We ran DFT-PBEsol on LiCuSi2 [#63] and found that its near-Fermi-level density of states (DOS, window half-width ≈ 0.2 eV) is 0.207 states/eV per atom.

When HfO2 [Pca21] is calculated with DFT-r2SCAN, the longest center-to-vertex distance in the O coordination polyhedron is 2.234 angstrom.

We ran DFT-PBE on wurtzite MgTe [P63mc] (+1.5% biaxial strain in the (0001) plane, other dimensions held) (remark: without LO-TO splitting) and found that its top zone-centre optical mode is 245 cm^-1.

When TiTaCoAl5 [#123] is calculated with EAM (force field) (remark: without LO-TO splitting), the top zone-centre optical mode is 302 cm^-1.

We ran rSCAN on dolomite-type CaB2SnO6 and found that its reciprocal of the direction-averaged inverse hole effective mass is 2.525 m0.

When TaNSe [#14] (under uniaxial strain of +0.8% in the [010] direction) is calculated with DFT-r2SCAN, the calculated band gap is 0.00 eV.

When BaYMn2O5 [#123] (magnetic ordering: ferromagnetic) is calculated with LAK, the near-Fermi-level density of states (DOS, window half-width ≈ 0.2 eV) is 0.139 states/eV per atom, the spin polarization near the Fermi level is 40.66 % and the maximum atom-resolved spin moment is 3.974 Bohr magnetons. When BaYMn2O5 (P4/nmm) is measured, the ordered moment is 2.91 μB (for Mn, powder neutron diffraction).

When Ag2CoMnF7 [Imma] is calculated with PBE+U, the cell length a is 7.445 angstrom, the b is 10.61 angstrom and the unit cell dimension c is 7.878 angstrom.

We ran optB88-vdW on Ni3IrGe2Si2 [#107] (under uniaxial strain of -2% in the [110] direction) and found that its near-Fermi-level density of states (DOS, window half-width ≈ 0.2 eV) is 0.224 states/eV per atom.

When ordered Cd0.5Zn0.5S [#26] is calculated with PET-MAD-S 1.6 (machine-learned potential) (remark: without LO-TO splitting), the top zone-centre optical mode is 323 cm^-1.

We ran DFT-PBE on GeSiS4 [I-4] and found that its ΔHf is -0.48 eV per atom.

When PbSnNCl [R3m] is calculated with DFT-PBEsol, the average volume per atom is 20.9 Å^3/atom.

We ran DFT-PBE on Mg2SnZnO4 [I4mm] (remark: doubtful: it includes the strain energy of another functional's geometry) and found that its ΔHf is -1.76 eV per atom.

When NbTi2VSi4 [#25] is calculated with BLYP (remark: doubtful: it includes the strain energy of another functional's geometry), the ΔHf is -0.13 eV per atom.

When a 2D slab of NiO8Cl2 is calculated with DFT-PBEsol, the ionization potential is 7.70 eV.

We ran DFT-HSE06 on a 2D slab of GeBi2S2Te2 (+0.8% in-plane uniaxial strain perpendicular to the shortest lattice vector) (remark: doubtful) and found that its electron affinity χ is 4.70 eV.

We ran DFT (LDA) on IrCoGeSi [P21] (+1% uniaxial strain along [001]) (remark: doubtful: the average over energy may be far from the value at the Fermi level itself, and can even change the other way) and found that its near-Fermi-level density of states (DOS, window half-width ≈ 0.2 eV) is 0.350 states/eV per atom.

We ran DFT-PBEsol on YAlN2 [#123] and found that its reciprocal of the direction-averaged inverse hole effective mass is 0.222 m0, its GH is 140.0 GPa, its VRH-averaged elastic modulus E is 335.8 GPa, its c11 is 376.9 GPa and its c12 is 76.32 GPa.

We ran DFT-PBE on LaN [#225] (constrained to the TmN lattice) and found that its compression modulus is 295 GPa. As measured, LaN (rocksalt (B1), Fm-3m) has a bulk modulus of 135 GPa (powder, 300 K, high-pressure XRD).

When ordered In0.5Ga0.5AlO3 [#6] is calculated with HSE06@PBE, the calculated minimum direct band gap is 4.223 eV.

We ran DFT-PBE on a 2D slab of SnSTe (remark: doubtful) and found that its workfunction is 5.73 eV.

We ran DFT-PBEsol on CrFe4B2Si [#140] (under 2.5 GPa) and found that its cell length a is 5.503 angstrom, its unit cell dimension c is 9.981 angstrom, its ρ_calc is 7.144 g/cm3, its nearest-neighbor distance averaged over all atoms is 2.087 angstrom, its minimum first-shell distance around Fe is 2.098 angstrom and its longest center-to-vertex distance in the Fe coordination polyhedron is 2.137 angstrom.

When CsRbPtCl6 [F-43m] (at 8 GPa) is calculated with DFT-r2SCAN, the electron effective mass is 0.51 m0.

We ran DFT-r2SCAN on NiCu7 [C2/m] (+1.2% biaxial strain in the (001) plane) and found that its near-Fermi-level density of states (DOS, window half-width ≈ 0.2 eV) is 0.358 states/eV per atom.

We ran SevenNet-l3i5 (machine-learned potential) on Zr4CrN5 [#87] and found that its ΔHf is -1.37 eV per atom.

When TaSi2C3 [#156] ((0001)-plane biaxial strain: -2.4%) is calculated with DFT-r2SCAN, the cell length a is 3.096 angstrom, the unit cell dimension c is 16.18 angstrom, the ρ_calc is 6.756 g/cm3, the nearest-neighbor distance averaged over all atoms is 1.921 angstrom, the minimum first-shell distance around Ta is 2.025 angstrom and the longest center-to-vertex distance in the Ta coordination polyhedron is 2.158 angstrom.

We ran DFT-PBE on B2 TaMo and found that its near-Fermi-level density of states (DOS, window half-width ≈ 0.2 eV) is 0.636 states/eV per atom, its mean Fermi velocity ⟨vF⟩ is 7.476 10⁵ m/s, its GH is 82.43 GPa, its VRH-averaged elastic modulus E is 221.8 GPa, its c11 is 386.6 GPa and its c12 is 165.8 GPa.

When SiGe7 [P-43m] (+1% biaxial strain in the (110) plane) is calculated with GFN1-xTB (tight binding) (remark: without LO-TO splitting), the top zone-centre optical mode is 299 cm^-1.

When Ti8CN3 [#21] ((001)-plane biaxial strain: +1%) is calculated with PET-MAD-S 1.6 (machine-learned potential), the strain energy per atom is 2.399 meV/atom and the mean in-plane normal stress in the tension-positive convention is 3.033 GPa.

We ran PET-OMat-S (machine-learned potential) on Pt2GeSi [Pm] and found that its ΔHf is -0.49 eV per atom.

We ran PET-MAD-S 1.6 (machine-learned potential) on K2TlIn [F-43m] (-0.8% uniaxial strain along [110]) and found that its average volume per atom is 32.2 Å^3/atom.

We ran DFT-PBEsol on CsCl-type RhAl and found that its average volume per atom is 13.1 Å^3/atom.